{"compound": "Be2BrF3", "space_group": "C2, #5", "method": "r²SCAN", "atomic volume [Å^3/atom]": 16.0}
{"compound": "TiRhPdGa", "space_group": "F-43m", "method": "r²SCAN", "atomic volume [Å^3/atom]": 14.5}
{"compound": "TlNdO2", "space_group": "Fd-3m, #227", "method": "r2SCAN+rVV10", "atomic volume [Å^3/atom]": 17.9}
{"compound": "NaNbMoO6", "space_group": "P21, #4", "method": "r²SCAN", "atomic volume [Å^3/atom]": 12.8}
{"compound": "MnCoAs2", "space_group": "P-3m1", "method": "r²SCAN", "atomic volume [Å^3/atom]": 15.4}
{"compound": "Ni3GaTe2", "space_group": "P63/mmc, #194", "method": "LDA", "atomic volume [Å^3/atom]": 17.0}
{"compound": "Th(CN2)2", "space_group": "P4/mmm, #123", "method": "r²SCAN", "atomic volume [Å^3/atom]": 13.4}
{"compound": "YZn6Ga2", "space_group": "P4/mmm, #123", "method": "r2SCAN+rVV10", "atomic volume [Å^3/atom]": 16.1}
{"compound": "NaSbP2Se6", "space_group": "P21, #4", "method": "r²SCAN", "atomic volume [Å^3/atom]": 26.9}
{"compound": "LiBaCl3", "space_group": "Imma, #74", "method": "r²SCAN", "atomic volume [Å^3/atom]": 23.9}
{"compound": "sodium hexafluorohafnate(IV)", "space_group": "P42/mnm, #136", "method": "r²SCAN", "atomic volume [Å^3/atom]": 14.5}
{"compound": "Mo2Ag5Zn13", "space_group": "R-3m, #166", "method": "r²SCAN", "atomic volume [Å^3/atom]": 14.8}
{"compound": "Li4CdSb2", "space_group": "Pmn21, #31", "method": "r2SCAN+rVV10", "atomic volume [Å^3/atom]": 20.4}
{"compound": "(HBr)(HI)3", "space_group": "R3", "method": "r2SCAN+rVV10", "atomic volume [Å^3/atom]": 27.2}
{"compound": "CaMgTi2O6", "space_group": "P42mc, #105", "method": "r²SCAN", "atomic volume [Å^3/atom]": 10.5}
{"compound": "Pd16S7", "space_group": "I-43m", "method": "r²SCAN", "atomic volume [Å^3/atom]": 16.0, "measured": "volume = 15.48 Å³/atom (diffraction)"}
{"compound": "SrAl2GeO6", "space_group": "Cmcm, #63", "method": "r²SCAN", "atomic volume [Å^3/atom]": 12.2}
{"compound": "HfAs2Se2", "space_group": "R-3m", "method": "r2SCAN+D4", "atomic volume [Å^3/atom]": 24.9}
{"compound": "RbLaCd3Se5", "space_group": "P3m1", "method": "r2SCAN+rVV10", "atomic volume [Å^3/atom]": 30.5}
{"compound": "La2I", "space_group": "P-3m1", "method": "PBEsol", "atomic volume [Å^3/atom]": 35.0}
{"compound": "SrPt2Al2", "space_group": "I4/mmm, #139", "method": "r²SCAN", "atomic volume [Å^3/atom]": 19.8}
{"compound": "Cs4ThO4", "space_group": "P42/nmc, #137", "method": "r²SCAN", "atomic volume [Å^3/atom]": 27.3}
{"compound": "Th2Au3N2", "space_group": "I4/mmm, #139", "method": "r²SCAN", "atomic volume [Å^3/atom]": 20.4}
{"compound": "Tl3TaS4", "space_group": "I-43m, #217", "method": "r²SCAN", "atomic volume [Å^3/atom]": 29.1, "measured": "volume = 28.20 Å³/atom (diffraction)"}